| Compound | Symmetry | System | Functional | Result | measured |
|---|---|---|---|---|---|
| Mo3Pt5 | #25 | - | r²SCAN | lattice constant a 3.948 Å; lattice parameter b 5.500 Å; cell length c 5.643 Å; calculated density 17.12 g cm⁻³; average distance from each atom to its closest neighbor 2.665 Å; minimum first-shell distance around Pt 2.694 Å | - |
| BaCr2As2O8 | P1 | - | PBE+U | lattice constant a 5.396 Å; lattice parameter b 5.436 Å; cell length c 8.481 Å | - |
| ordered AgAl0.75Ga0.25Te2 | #8 | -1.5% axial strain in the [001] direction | r²SCAN | lattice constant a 12.69 Å; lattice parameter b 8.869 Å; cell length c 8.772 Å; calculated density 5.392 g cm⁻³; average distance from each atom to its closest neighbor 2.612 Å; minimum first-shell distance around Ag 2.731 Å | - |
| Sr2CoTaO6 | Fm-3m | - | r²SCAN | lattice constant a 7.779 Å; calculated density 7.212 g cm⁻³; average distance from each atom to its closest neighbor 2.087 Å | - |
| HfCuIr2Co2Al2 | #115 | +3% equibiaxial strain in (001) | r²SCAN | lattice constant a 4.346 Å; cell length c 5.834 Å; calculated density 12.03 g cm⁻³; average distance from each atom to its closest neighbor 2.595 Å; minimum first-shell distance around Ir 2.583 Å; maximum first-shell Ir–neighbour separation r_max 3.073 Å | - |
| AgSnSb | #156 | +0.5% equibiaxial strain in (0001) | r²SCAN | lattice constant a 4.209 Å; cell length c 5.009 Å; calculated density 7.526 g cm⁻³; average distance from each atom to its closest neighbor 2.928 Å; minimum first-shell distance around Sn 2.958 Å; maximum first-shell Sn–neighbour separation r_max 2.975 Å | - |
| Ti4CuAl | #123 | - | r²SCAN | lattice constant a 2.920 Å; cell length c 11.23 Å; calculated density 4.893 g cm⁻³; average distance from each atom to its closest neighbor 2.763 Å | - |
| Sr3Nb2O8 | #166 | - | r²SCAN | lattice constant a 5.929 Å; cell length c 20.14 Å; calculated density 4.686 g cm⁻³; average distance from each atom to its closest neighbor 1.988 Å | - |
| stannite Cu2HgSiTe4 | - | under 1 GPa | HSE06 | lattice constant a 6.116 Å; cell length c 11.84 Å; calculated density 6.496 g cm⁻³; average distance from each atom to its closest neighbor 2.577 Å; minimum first-shell distance around Te 2.528 Å; maximum first-shell Te–neighbour separation r_max 2.830 Å | Cu2HgSiTe4 (tetragonal, I-42m) at ambient pressure: a = 6.092, c = 11.831 Å, density 6.5416 g/cm³ (calculated from X-ray cell) |
| C8H6I4 | #2 | - | r2SCAN+D3(BJ) | lattice constant a 4.445 Å; lattice parameter b 7.729 Å; cell length c 9.275 Å; calculated density 3.342 g cm⁻³; average distance from each atom to its closest neighbor 1.390 Å; minimum first-shell distance around H 1.083 Å | - |
| LaTiNi2Ge2 | #164 | - | r²SCAN | lattice constant a 4.109 Å; cell length c 7.106 Å; calculated density 7.184 g cm⁻³; average distance from each atom to its closest neighbor 2.563 Å; minimum first-shell distance around Ge 2.401 Å; maximum first-shell Ge–neighbour separation r_max 2.786 Å | - |
| CoAg3Al3 | #160 | - | r²SCAN | lattice constant a 2.857 Å; cell length c 46.31 Å; calculated density 7.051 g cm⁻³; average distance from each atom to its closest neighbor 2.685 Å | - |
| C10H8Br2F2N2Pt | #2 | under 0.5 GPa | r2SCAN+D3(BJ) | lattice constant a 6.664 Å; lattice parameter b 7.283 Å; cell length c 7.589 Å; calculated density 3.114 g cm⁻³; average distance from each atom to its closest neighbor 1.289 Å; average distance from the Br site to its first coordination shell 2.437 Å | - |
| IrNi5 | C2/m | -1.6% uniaxial strain along [001] | PBEsol | lattice constant a 7.913 Å; lattice parameter b 3.569 Å; cell length c 4.926 Å; calculated density 12.23 g cm⁻³; average distance from each atom to its closest neighbor 2.444 Å; minimum first-shell distance around Ir 2.463 Å | - |
| Ta3Nb2Rh | #123 | +1.5% equibiaxial strain in (001) | r²SCAN | lattice constant a 3.316 Å; cell length c 9.569 Å; calculated density 13.12 g cm⁻³; average distance from each atom to its closest neighbor 2.828 Å; minimum first-shell distance around Nb 2.844 Å; maximum first-shell Nb–neighbour separation r_max 3.316 Å | - |
| C5FeO5 | C2/c | at 1 GPa | HSE06+D3 | lattice constant a 11.42 Å; lattice parameter b 6.573 Å; cell length c 9.013 Å; calculated density 2.025 g cm⁻³; average distance from each atom to its closest neighbor 1.201 Å; minimum first-shell distance around Fe 1.778 Å | C5FeO5 (C2/c): a = 11.71, b = 6.8, c = 9.28 Å (X-ray diffraction, on the paper's own axes) |
| ordered Ag2CdSi0.5Ge0.5S4 | #6 | +1% equibiaxial strain in (001) | HSE06 | lattice constant a 6.700 Å; lattice parameter b 7.843 Å; cell length c 7.024 Å; calculated density 4.560 g cm⁻³; average distance from each atom to its closest neighbor 2.317 Å; minimum first-shell distance around Si 2.127 Å | - |
| SnSi5C3Ge3 | #156 | - | r²SCAN | lattice constant a 3.255 Å; cell length c 20.50 Å; calculated density 4.528 g cm⁻³; average distance from each atom to its closest neighbor 2.117 Å | - |
| MnFePt2Ni4 | #25 | +1.6% equibiaxial strain in (001) | PBEsol | lattice constant a 3.681 Å; lattice parameter b 3.726 Å; cell length c 7.133 Å; calculated density 12.49 g cm⁻³; average distance from each atom to its closest neighbor 2.521 Å; minimum first-shell distance around Ni 2.485 Å | - |
| chalcopyrite copper indium sulfide | #122 | under 3 GPa | HSE06 | lattice constant a 5.463 Å; cell length c 11.05 Å; calculated density 4.885 g cm⁻³; average distance from each atom to its closest neighbor 2.339 Å; minimum first-shell distance around S 2.302 Å; maximum first-shell S–neighbour separation r_max 2.452 Å | CuInS2 (I-42d) at ambient pressure: a = 5.51, c = 11.06 Å (experimental value quoted from Hahn et al.); CuInS2 (roquesite, I-42d) at ambient pressure: density 4.8 g/cm³ (given as specific gravity) |
| La2CoAg | #11 | +0.75% axial strain in the [010] direction | r²SCAN | lattice constant a 5.843 Å; lattice parameter b 4.580 Å; cell length c 8.092 Å; calculated density 7.271 g cm⁻³; average distance from each atom to its closest neighbor 2.728 Å; minimum first-shell distance around La 2.576 Å | - |
| CuCNS | #186 | - | HSE06 | lattice constant a 3.888 Å; cell length c 10.94 Å; calculated density 2.820 g cm⁻³; average distance from each atom to its closest neighbor 1.476 Å; minimum first-shell distance around C 1.161 Å; maximum first-shell C–neighbour separation r_max 1.161 Å | a = 3.856, c = 10.97 Å (β, 2H, single crystal, X-ray diffraction); CuCNS (phase not stated): density 2843 kg/m³, or 2.843 g/cm³ (298 K) |
| Na5H4F | #166 | +0.5% equibiaxial strain in (0001) | HSE06 | lattice constant a 3.387 Å; cell length c 41.24 Å; calculated density 1.677 g cm⁻³; average distance from each atom to its closest neighbor 2.387 Å; minimum first-shell distance around H 2.397 Å; maximum first-shell H–neighbour separation r_max 2.399 Å | - |
| MnRhCl6 | C2 | spins parallel | rev-vdW-DF2 | lattice constant a 6.065 Å; lattice parameter b 10.22 Å; cell length c 6.084 Å; calculated density 3.471 g cm⁻³; average distance from each atom to its closest neighbor 2.322 Å | - |
| RhTeCl | C2/m | - | r2SCAN+rVV10 | lattice constant a 13.03 Å; lattice parameter b 3.667 Å; cell length c 6.661 Å; calculated density 6.325 g cm⁻³; average distance from each atom to its closest neighbor 2.533 Å; lattice angle β of the conventional cell 118.6 degrees | b = 3.64 Å (X-ray diffraction, on the paper's own axes) |
| RbInI4O12 | #5 | -0.5% equibiaxial strain in (001) | r²SCAN | lattice constant a 13.14 Å; lattice parameter b 5.526 Å; cell length c 9.031 Å; calculated density 4.856 g cm⁻³; average distance from each atom to its closest neighbor 1.884 Å; minimum first-shell distance around O 1.786 Å | - |
| Zr3AlN | #63 | -0.8% equibiaxial strain in (010) | r²SCAN | lattice constant a 3.345 Å; lattice parameter b 11.62 Å; cell length c 8.915 Å; calculated density 6.028 g cm⁻³; average distance from each atom to its closest neighbor 2.388 Å; minimum first-shell distance around N 2.260 Å | Zr3AlN (Cmcm): a = 3.369, b = 11.498, c = 8.982 Å (single crystal, single-crystal X-ray diffraction, on the paper's own axes) |
| Li2MoF6 | P312 | -1% biaxial strain in the (0001) plane | r²SCAN | lattice constant a 5.010 Å; cell length c 4.513 Å; calculated density 3.789 g cm⁻³; average distance from each atom to its closest neighbor 1.980 Å; minimum first-shell distance around F 1.966 Å; maximum first-shell F–neighbour separation r_max 2.059 Å | - |
| Ag4Co3IrTe8 | #166 | - | r²SCAN | lattice constant a 7.727 Å; cell length c 23.86 Å; calculated density 7.354 g cm⁻³; average distance from each atom to its closest neighbor 2.597 Å; minimum first-shell distance around Ag 2.665 Å; maximum first-shell Ag–neighbour separation r_max 2.677 Å | - |
| C8H14O4 | #1 | under 1.5 GPa | rVV10 | lattice constant a 5.489 Å; lattice parameter b 5.841 Å; cell length c 6.414 Å; calculated density 1.492 g cm⁻³; average distance from each atom to its closest neighbor 1.104 Å; minimum first-shell distance around C 1.095 Å | - |
| MnFeZrGe2 | I-4m2 | +1% biaxial strain in the (110) plane | PBEsol | lattice constant a 3.750 Å; cell length c 10.64 Å; calculated density 7.708 g cm⁻³; average distance from each atom to its closest neighbor 2.471 Å; minimum first-shell distance around Fe 2.364 Å; maximum first-shell Fe–neighbour separation r_max 2.674 Å | - |
| wurtzite-derived Mg2PN3 | - | -0.75% axial strain in the [001] direction | HSE06 | lattice constant a 9.716 Å; lattice parameter b 5.655 Å; cell length c 4.657 Å; calculated density 3.156 g cm⁻³; average distance from each atom to its closest neighbor 1.775 Å; minimum first-shell distance around Mg 2.071 Å | Mg2PN3 (Cmc21): a = 9.759, b = 5.635, c = 4.743 Å (diffraction, on the paper's own axes) |